First-principles data

r2SCAN+D3 run on Cl₁₂H₄N₂Sb₂ in #1 finished: volume = 22.7 Å³/atom
r2SCAN run on B₂Fe₂Y in #139 finished: volume = 11.9 Å³/atom
r2SCAN run on BaCs₂O₆Pu in #225 finished: volume = 19.7 Å³/atom
PBE run on AgBaBrO in #51 finished: volume = 30.8 Å³/atom
r2SCAN run on NiSi₂Y₂Zn in #25 finished: volume = 18.9 Å³/atom
r2SCAN run on AsGa₄P₃ in #121 finished: volume = 20.8 Å³/atom
r2SCAN+rVV10 run on CuFe₂Se₄ in #50 finished: volume = 22.6 Å³/atom
r2SCAN run on Cl₆KRbTc₂ in #225 finished: volume = 28.0 Å³/atom
r2SCANh run on Cl₃K₂N₃O₅Ru in #11 finished: volume = 19.0 Å³/atom; vs experiment: Cl3K2N3O5Ru (P-1): volume 18.68 Å³/atom (diffraction)
r2SCAN run on Al₂Cs₃F₉ in #187 finished: volume = 36.2 Å³/atom; vs experiment: Al2Cs3F9 (P63/mmc): volume 17.80 Å³/atom (295 K, diffraction)
PBE run on IrPtSi₂Tm in #129 finished: volume = 16.8 Å³/atom
HSE06+D3 run on LuO₄Ta in #88 finished: volume = 11.6 Å³/atom; vs experiment: LuO4Ta (P2/c): volume 11.92 Å³/atom (diffraction)
r2SCAN run on CuOPU in #129 finished: volume = 14.8 Å³/atom; vs experiment: volume 14.70 Å³/atom (153 K, diffraction)
r2SCAN run on Fe₅Li₂S₈ in #3 finished: volume = 20.1 Å³/atom
r2SCAN run on Co4Be3 in R-3 finished: volume = 9.0 Å³/atom
r2SCAN+rVV10 run on 2H-Br₂La finished: volume = 33.7 Å³/atom; vs experiment: volume 33.71 Å³/atom (diffraction)
r2SCAN run on Cr₂LiO₄ in #26 finished: volume = 9.5 Å³/atom
r2SCAN+rVV10 run on BC₄SSi₄ in #156 finished: volume = 11.1 Å³/atom
r2SCAN+rVV10 run on Mn₂O₆PbZr in #26 finished: volume = 11.3 Å³/atom
r2SCAN run on CsCu₃P₂ in #194 finished: volume = 25.9 Å³/atom
r2SCAN run on CsGaO₂ in #64 finished: volume = 19.3 Å³/atom
r2SCAN run on Au₄Ga₂MgSc₂ in #38 finished: volume = 18.2 Å³/atom
r2SCAN run on LaCoAl2 in Cmcm finished: volume = 19.0 Å³/atom
r2SCAN run on Mo2NF5 in P4/mmm finished: volume = 16.0 Å³/atom
r2SCAN run on Mn₃O₈Rb₂Se₂ in #5 finished: volume = 16.7 Å³/atom
r2SCAN+rVV10 run on Au₂BaS₄Sn in #20 finished: volume = 25.2 Å³/atom
PBE run on Cu₃Se₄V in #121 finished: volume = 21.3 Å³/atom
r2SCAN+rVV10 run on Br₂CsLu₃O₄ in #123 finished: volume = 19.7 Å³/atom
PBEsol run on CoLi₂S₂ in #24 finished: volume = 15.9 Å³/atom
r2SCAN run on CoSiU in #62 finished: volume = 16.5 Å³/atom
r2SCAN run on InPaF6 in R-3 finished: volume = 20.3 Å³/atom
r2SCAN run on Eu₂InMg in #225 finished: volume = 31.0 Å³/atom